DFT results

r2SCAN meta-GGA run on Sm4Ag3Zn (P4/mmm) finished: bulk modulus B = 65 GPa
optB86b-vdW run on BiS2 (C2/m, monoclinic) finished: formation energy from the elements = -0.35 eV/atom
r2SCAN+rVV10 run on GeRb2Se3(11-1) surface (C2/m, monoclinic) finished: surface formation energy = 0.21 J m⁻²
Boltzmann equation in r2SCAN run on Ge3Mg2O8 (C2/m, monoclinic) finished: fractional contribution of intermode tunnelling to κph at T = 300 K from the phonon Boltzmann equation in r2SCAN = 2.52 %, max-to-min anisotropy ratio of the phonon thermal conductivity at 300 K from r²SCAN BTE calculations = 1.73, κ_lat along the lowest-conductivity axis (T = 300 K, BTE, r²SCAN) = 14.25 W m-1 K-1, r2SCAN average phonon linewidth-to-frequency ratio at 300 K = 1.4 %, r2SCAN direction-averaged lattice thermal conductivity κL at 300 K = 19.14 W m-1 K-1
r2SCAN meta-GGA run on AgAlMg2Te4(001) surface (I-42m, tetragonal) finished: surface formation energy = 0.44 J m⁻²
r2SCAN meta-GGA run on Nb6PdRh (Pm-3, cubic) finished: bulk modulus B = 204 GPa
r2SCAN+U run on Fe4Mn3O24P6 (P-1, triclinic) finished: calculated Eg (direct) = 1.47 eV
r2SCAN+rVV10 run on Co2MnSn (Fm-3m, cubic) finished: formation energy from the elements = -0.16 eV/atom [observed: formation enthalpy -62.5 kJ/mol (give or take 0.029, at 298 K, by direct synthesis calorimetry)]
r2SCAN meta-GGA run on MgCdZn2S4 (Pc), (010) surface finished: VBM depth below vacuum = 6.43 eV
r2SCAN+U with independent particles and r2SCAN+U's gap run on LiMnO4Sn (Imma, orthorhombic) finished: spread in the absorption edge across light polarizations = 0.12 eV, IPA optical dielectric constant = 4.26, α at λ = 589 nm = 3.40 per μm, maximum theoretical power conversion efficiency (PCE) of a solar absorber layer 50 nm thick = 5.8 %
r2SCAN+rVV10 run on Ni5Se8 (F-43m, cubic) finished: modulus of rigidity = 29 GPa, elastic modulus = 77 GPa
r2SCAN meta-GGA run on OsRu8 (I4/mmm, tetragonal) finished: formation energy from the elements = 0.12 eV/atom
r2SCAN meta-GGA run on AuDyIn2 (I4/mmm, tetragonal) finished: bulk modulus B = 75 GPa
r2SCAN meta-GGA run on V3P (P42/n), (110) surface finished: E_vac − EF = 3.61 eV
r2SCAN+rVV10 run on CaFe2O4-type BaLa2O4(001) surface finished: VBM depth below vacuum = 4.62 eV
r2SCAN meta-GGA run on NiO4V (C2/m, monoclinic) finished: formation energy from the elements = -1.86 eV/atom
r2SCAN meta-GGA run on Al2Ca5 (P2_1/m, monoclinic) finished: density = 1.86 g/cm^3, formation energy with respect to competing phases = 22 meV atom⁻¹, atomization energy per atom = 2.68 eV/atom, N(EF) = 0.32 per eV per atom
r2SCAN meta-GGA run on Ca2PrRh (Pnma) finished: modulus of rigidity = 18 GPa, elastic modulus = 46 GPa
r2SCAN meta-GGA run on Tb2Fe3Si5 (P4/mnc) (remark: 4f moments left out) finished: net magnetic moment μ = 0.00 μB per atom
r2SCAN meta-GGA run on Ag3LiO2 (Ibam, orthorhombic) finished: bulk modulus B = 80 GPa
HSE06 hybrid DFT run on Ag2GeHgS3Te (Cm, monoclinic) finished: cell volume per atom = 25.3 A^3/atom
r2SCAN+rVV10 run on KLiS2Zn(001) surface (I-4m2, tetragonal) (remark: may be polar) finished: surface formation energy = 1.23 J m⁻²
r2SCAN+rVV10 run on SiTeZr (P4/nmm, tetragonal) finished: density = 6.12 g/cm^3, formation energy with respect to competing phases = -46 meV atom⁻¹, atomization energy per atom = 5.35 eV/atom, N(EF) = 0.21 per eV per atom [observed: density 6.309 g/cm³ (tetragonal, X-ray density from lattice parameters)]
r2SCAN+rVV10 run on BNbTa3 (Cmcm, orthorhombic) finished: density = 14.05 g/cm^3, formation energy with respect to competing phases = 36 meV atom⁻¹, atomization energy per atom = 7.96 eV/atom, N(EF) = 0.78 per eV per atom
Meep, on r2SCAN run on Al4Ir2Mn (R-3m, rhombohedral), gap: HSE06 finished: mask's best-focus shift between two pitches = 5.6 nm, contrast of the reticle's dense line/space pattern = 97.9 %
strained cells' levels (r2SCAN, without spin-orbit coupling) run on stannite Cu2GeS4Zn finished: deformation potential constant E1 for electrons = 6.2 eV
r2SCAN meta-GGA run on Ca2InPN4 (P21), (10-1) surface finished: VBM depth below vacuum = 3.23 eV
HSE06 hybrid DFT run on ordered Mg0.2Cd0.8Se (P3m1, trigonal) (remark: without LO-TO splitting) finished: highest-frequency Γ mode without LO–TO splitting = 309 cm⁻¹
r2SCAN meta-GGA run on Al2PrSi2 (P-3m1, trigonal) finished: formation energy from the elements = -0.43 eV/atom
r2SCAN meta-GGA run on ScTiB4 (P6/mmm) finished: density = 4.07 g/cm^3, formation energy with respect to competing phases = 2 meV atom⁻¹, atomization energy per atom = 6.57 eV/atom, N(EF) = 0.24 per eV per atom
r2SCAN meta-GGA run on Ag5Sn3 (Cmcm), (111) surface finished: surface formation energy = 0.45 J m⁻²
r2SCAN meta-GGA run on Ca2O3Y (Immm, orthorhombic) finished: modulus of rigidity = 88 GPa, elastic modulus = 217 GPa